First-principles data

MS1 gives BaSrPdPtH8 (Cm) a volume per atom of 13.5 Å³/atom.

HSE predicts that rhombohedral Sc2InC (R3m) has a volume per atom of 18.5 Å³/atom.

vdW-DF3-opt2 gives orthorhombic RuIr3 (Cmmm) a volume per atom of 14.1 Å³/atom.

r²SCAN gives B3 CaO a volume per atom of 17.9 Å³/atom. As measured, CaO (Fm-3m) has a volume of 13.92 Å³/atom (298 K, diffraction).